Relaxed structures from a DFT study of Co on In's site in InAs (F-43m)

They can include metastable forms, forms that only their symmetry keeps from distorting, and reference structures, such as a clean host or a free molecule. Many lattices were held, and may come from another functional.

A supercell with the defect (32 As, 1 Co and 31 In atoms, charge -1, net moment 3 μB), relaxed in r2SCAN:
64
Lattice="0 12.2627 0 -12.2627 0 0 0 0 12.2627" pbc="T T T"
In -9.25 3.011 0.03
In -6.132 6.128 0
In 0 6.129 0
In -3.014 9.248 0.03
In -6.132 12.26 0
Co 0 12.261 0
As -10.86 1.402 1.404
As -1.404 10.857 1.404
As -4.587 1.529 1.531
As -7.68 4.581 1.524
As -1.531 4.585 1.531
As -10.733 7.674 1.53
As -4.584 7.677 1.523
As -7.676 10.731 1.531
In -9.25 0.029 3.014
In -12.233 3.011 3.013
In -0.03 9.247 3.014
In -3.013 12.231 3.013
In -6.131 3.058 3.06
In -9.204 6.13 3.06
In -3.059 6.13 3.059
In -6.131 9.202 3.059
As -7.679 1.522 4.584
As -1.531 1.529 4.587
As -10.739 4.581 4.583
As -4.597 4.596 4.597
As -7.666 7.665 4.597
As -1.523 7.677 4.584
As -10.733 10.731 4.587
As -4.583 10.738 4.583
In -9.203 3.058 6.132
In -3.06 3.058 6.131
In -6.132 6.13 6.132
In 0 6.128 6.132
In -9.204 9.202 6.132
In -3.059 9.202 6.131
In -6.132 12.26 6.132
In 0 12.261 6.132
As -10.733 1.529 7.676
As -4.584 1.522 7.679
As -7.666 4.596 7.666
As -1.524 4.581 7.68
As -10.74 7.677 7.679
As -4.597 7.665 7.666
As -7.68 10.737 7.68
As -1.531 10.731 7.676
In -3.014 0.029 9.25
In -6.132 3.058 9.203
In -9.204 6.13 9.204
In -3.06 6.13 9.204
In -12.233 9.248 9.249
In -6.131 9.202 9.204
In -0.03 3.011 9.25
In -9.25 12.231 9.25
As -7.676 1.529 10.733
As -10.732 4.585 10.733
As -4.583 4.581 10.739
As -7.679 7.677 10.74
As -1.531 7.674 10.732
As -4.587 10.731 10.732
As -1.403 1.401 10.86
As -10.86 10.857 10.86
In -3.013 3.011 12.233
In -9.249 9.248 12.233

A supercell with the defect (108 As, 1 Co and 107 In atoms, charge -1, net moment 3 μB), relaxed in r2SCAN:
216
Lattice="0 18.3941 0 -18.3941 0 0 0 0 18.3941" pbc="T T T"
In -12.278 0 0
In -6.115 0 0
In -15.387 3.007 0.033
In -9.197 3.062 0
In -12.279 6.115 0.005
In 0 6.116 0
In -15.333 9.197 0
In -9.196 9.198 0.001
In -3.061 9.198 0
In -6.113 12.281 0.004
In 0 12.279 0
In -9.197 15.333 0
In -3.003 15.391 0.031
As -16.995 1.399 1.401
As -1.394 17 1.394
As -10.734 1.531 1.532
As -4.582 1.53 1.53
As -13.82 4.574 1.524
As -7.66 4.595 1.532
As -1.53 4.581 1.53
As -16.863 7.66 1.532
As -10.736 7.658 1.528
As -4.595 7.661 1.532
As -13.8 10.733 1.532
As -7.657 10.737 1.528
As -1.531 10.734 1.532
As -16.864 13.813 1.53
As -10.734 13.799 1.532
As -4.572 13.823 1.522
As -13.813 16.864 1.53
As -7.66 16.862 1.532
In -15.388 0.031 3.006
In -18.364 3.006 3.006
In -0.031 15.391 3.003
In -3.003 18.363 3.003
In -9.197 0 3.061
In -12.273 3.063 3.063
In -6.119 3.056 3.056
In -15.331 6.121 3.063
In -9.197 6.129 3.062
In -3.056 6.119 3.056
In -12.265 9.197 3.062
In -6.128 9.198 3.061
In 0 9.198 3.061
In -15.338 12.276 3.056
In -9.197 12.267 3.061
In -3.063 12.275 3.063
In -12.275 15.338 3.056
In -6.119 15.331 3.063
As -13.821 1.524 4.574
As -7.66 1.532 4.595
As -1.53 1.53 4.581
As -16.871 4.573 4.574
As -10.732 4.595 4.596
As -4.596 4.596 4.596
As -13.799 7.662 4.595
As -7.663 7.664 4.596
As -1.532 7.661 4.595
As -16.862 10.734 4.595
As -10.73 10.731 4.596
As -4.595 10.733 4.595
As -13.799 13.798 4.596
As -7.661 13.799 4.595
As -1.522 13.823 4.572
As -16.864 16.864 4.581
As -10.734 16.862 4.595
As -4.572 16.872 4.572
In -12.279 0.004 6.115
In 0 0 6.115
In -15.331 3.063 6.121
In -9.197 3.062 6.128
In -3.056 3.056 6.119
In -18.39 6.115 6.115
In -12.265 6.129 6.129
In -6.128 6.128 6.128
In -15.333 9.197 6.128
In -9.197 9.197 6.129
In -3.061 9.198 6.128
In -12.266 12.266 6.128
In -6.129 12.265 6.129
In -0.004 12.281 6.113
In -15.338 15.338 6.119
In -9.197 15.333 6.128
In -3.063 15.331 6.119
In -6.113 18.39 6.113
As -16.863 1.531 7.66
As -10.736 1.528 7.658
As -4.595 1.532 7.66
As -13.799 4.595 7.663
As -7.664 4.596 7.664
As -1.532 4.595 7.66
As -16.866 7.658 7.658
As -10.731 7.663 7.664
As -4.596 7.664 7.663
As -13.798 10.73 7.664
As -7.664 10.73 7.664
As -1.528 10.737 7.657
As -16.863 13.799 7.66
As -10.73 13.798 7.663
As -4.595 13.799 7.661
As -13.8 16.862 7.661
As -7.657 16.866 7.657
As -1.531 16.863 7.66
In -15.333 0 9.197
In -9.196 -0.001 9.196
In -3.061 0 9.196
In -12.266 3.061 9.198
In -6.128 3.062 9.197
In 0 3.062 9.197
In -15.333 6.128 9.198
In -9.198 6.129 9.198
In -3.061 6.129 9.197
In -12.266 9.197 9.198
In -6.129 9.197 9.197
In -0.001 9.198 9.196
In -15.333 12.266 9.197
In -9.197 12.265 9.197
In -3.061 12.266 9.196
In -12.265 15.332 9.197
In -6.128 15.333 9.196
In 0 15.333 9.197
As -13.801 1.531 10.735
As -7.658 1.528 10.736
As -1.532 1.531 10.734
As -16.863 4.594 10.735
As -10.732 4.595 10.732
As -4.595 4.595 10.732
As -13.799 7.662 10.732
As -7.664 7.663 10.731
As -1.528 7.658 10.736
As -16.866 10.736 10.736
As -10.731 10.73 10.731
As -4.596 10.731 10.73
As -13.799 13.799 10.732
As -7.663 13.798 10.73
As -1.532 13.799 10.734
As -16.863 16.863 10.734
As -10.736 16.866 10.736
As -4.595 16.862 10.734
In -6.115 0.004 12.279
In 0 0 12.278
In -15.34 3.054 12.276
In -9.198 3.061 12.267
In -3.063 3.063 12.273
In -12.268 6.126 12.268
In -6.129 6.129 12.265
In -0.005 6.115 12.279
In -15.333 9.196 12.266
In -9.198 9.197 12.266
In -3.062 9.197 12.266
In -18.39 12.279 12.279
In -12.265 12.265 12.265
In -6.128 12.266 12.266
In -15.331 15.331 12.273
In -9.197 15.333 12.265
In -3.056 15.338 12.275
In -12.279 18.389 12.279
As -16.866 1.528 13.815
As -10.735 1.531 13.8
As -4.574 1.523 13.821
As -13.8 4.594 13.8
As -7.662 4.595 13.799
As -1.524 4.574 13.82
As -16.863 7.659 13.801
As -10.732 7.662 13.799
As -4.596 7.662 13.799
As -13.799 10.731 13.799
As -7.664 10.73 13.798
As -1.532 10.733 13.8
As -16.871 13.82 13.821
As -10.732 13.799 13.799
As -4.596 13.798 13.798
As -13.82 16.87 13.82
As -7.661 16.862 13.799
As -1.53 16.864 13.813
In -9.197 0 15.332
In -12.276 3.054 15.34
In -6.121 3.063 15.331
In -15.339 6.117 15.34
In -9.198 6.128 15.333
In -3.063 6.121 15.331
In -12.266 9.196 15.333
In -6.128 9.197 15.333
In 0 9.197 15.333
In -15.331 12.273 15.331
In -9.197 12.266 15.333
In -3.056 12.275 15.338
In -12.273 15.331 15.331
In -6.118 15.338 15.338
In -3.006 0.03 15.388
In -0.033 3.007 15.388
In -18.364 15.388 15.388
In -15.388 18.361 15.387
As -13.815 1.528 16.866
As -7.66 1.531 16.863
As -16.866 4.579 16.866
As -10.735 4.594 16.863
As -4.574 4.573 16.871
As -13.8 7.659 16.863
As -7.658 7.658 16.866
As -1.532 7.66 16.863
As -16.863 10.734 16.863
As -10.736 10.736 16.866
As -4.595 10.734 16.863
As -13.821 13.82 16.871
As -7.66 13.8 16.862
As -1.53 13.813 16.864
As -10.734 16.863 16.863
As -4.581 16.864 16.864
As -1.401 1.399 16.995
As -16.995 16.993 16.995
Co -18.389 0.006 18.389
In -3.006 3.006 18.364
In -6.115 6.115 18.39
In -12.279 12.279 18.39
In -15.388 15.388 18.364

A supercell with the defect (32 As, 1 Co and 31 In atoms, charge -1, net moment 3 μB), relaxed in HSE06 with r2SCAN's correction to the forces for the k-mesh:
64
Lattice="0 12.2189 0 -12.2189 0 0 0 0 12.2189" pbc="T T T"
In -9.206 3.012 0.028
In -0.002 6.109 0.001
In -3.017 9.202 0.029
In -6.11 12.217 0.001
Co -0.007 12.211 0.008
As -10.787 1.431 1.428
As -1.437 10.781 1.437
As -4.57 1.526 1.525
As -7.646 4.572 1.519
As -1.525 4.571 1.524
As -10.693 7.649 1.524
As -4.573 7.645 1.52
As -7.647 10.695 1.525
In -9.208 0.031 3.013
In -12.188 3.011 3.011
In -6.108 3.049 3.049
In -9.171 6.11 3.048
In -3.049 6.107 3.049
In -6.112 9.17 3.049
In -0.03 9.202 3.017
In -3.016 12.189 3.016
As -7.646 1.521 4.57
As -1.524 1.526 4.57
As -10.697 4.572 4.57
As -4.58 4.582 4.58
As -7.639 7.64 4.58
As -1.52 7.645 4.574
As -10.693 10.695 4.57
As -4.573 10.698 4.573
In -6.11 0.001 6.11
In -0.001 -0.001 6.11
In -9.169 3.049 6.11
In -3.048 3.049 6.108
In -12.217 6.106 6.11
In -6.11 6.11 6.11
In -9.171 9.171 6.11
In -3.048 9.17 6.112
As -10.692 1.526 7.645
As -4.57 1.522 7.646
As -7.639 4.583 7.638
As -1.519 4.572 7.647
As -10.698 7.648 7.646
As -4.58 7.64 7.638
As -7.646 10.701 7.646
As -1.525 10.695 7.648
In -3.012 0.031 9.207
In -6.111 3.05 9.169
In -0.028 3.012 9.207
In -9.172 6.11 9.173
In -3.049 6.111 9.17
In -12.188 9.207 9.207
In -6.109 9.171 9.171
In -9.207 12.191 9.207
As -7.645 1.526 10.692
As -10.693 4.573 10.693
As -4.57 4.571 10.697
As -7.646 7.649 10.698
As -1.524 7.648 10.692
As -4.57 10.695 10.693
As -1.428 1.431 10.787
As -10.787 10.79 10.787
In -3.012 3.011 12.189
In -6.11 6.106 12.217
In -9.206 9.207 12.189

A supercell with the defect (32 As, 1 Co and 31 In atoms, charge -1, net moment 3 μB), relaxed in PBEsol with r2SCAN's correction to the forces for the k-mesh:
64
Lattice="0 12.2452 0 -12.2452 0 0 0 0 12.2452" pbc="T T T"
In -6.124 0 0
In -9.252 2.993 0.038
In -6.123 6.121 0.003
In 0 6.122 0
In -2.994 9.251 0.027
As -10.886 1.358 1.367
As -1.353 10.891 1.353
As -4.579 1.53 1.527
As -7.675 4.571 1.519
As -1.527 4.58 1.527
As -10.715 7.666 1.526
As -4.567 7.677 1.514
As -7.665 10.718 1.528
In -9.246 0.03 3.001
In -12.214 3 2.999
In -0.027 9.251 2.994
In -2.993 12.218 2.993
In -6.124 3.055 3.057
In -9.19 6.121 3.058
In -3.054 6.127 3.054
In -6.118 9.19 3.054
As -7.672 1.52 4.574
As -1.527 1.531 4.579
As -10.724 4.572 4.574
As -4.588 4.594 4.588
As -7.653 7.658 4.589
As -1.514 7.677 4.568
As -10.716 10.719 4.579
As -4.567 10.731 4.567
In 0 0.001 6.123
In -9.193 3.052 6.127
In -3.058 3.056 6.124
In -6.123 6.122 6.124
In -0.003 6.121 6.123
In -9.191 9.189 6.125
In -3.054 9.191 6.119
In -6.122 12.241 6.122
As -10.72 1.526 7.67
As -4.574 1.521 7.672
As -7.655 4.591 7.655
As -1.519 4.571 7.675
As -10.725 7.67 7.673
As -4.589 7.658 7.653
As -7.675 10.727 7.674
As -1.527 10.718 7.665
In -3 0.031 9.245
In -6.127 3.052 9.192
In -9.194 6.118 9.195
In -3.058 6.122 9.19
In -12.214 9.245 9.245
In -6.125 9.19 9.191
In -0.038 2.993 9.252
In -9.252 12.208 9.252
As -7.67 1.526 10.719
As -10.72 4.574 10.72
As -4.574 4.572 10.724
As -7.672 7.67 10.725
As -1.526 7.666 10.715
As -4.579 10.719 10.715
As -1.367 1.358 10.887
As -10.886 10.878 10.887
Co -12.242 0.003 12.242
In -3 2.999 12.215
In -9.244 9.245 12.215
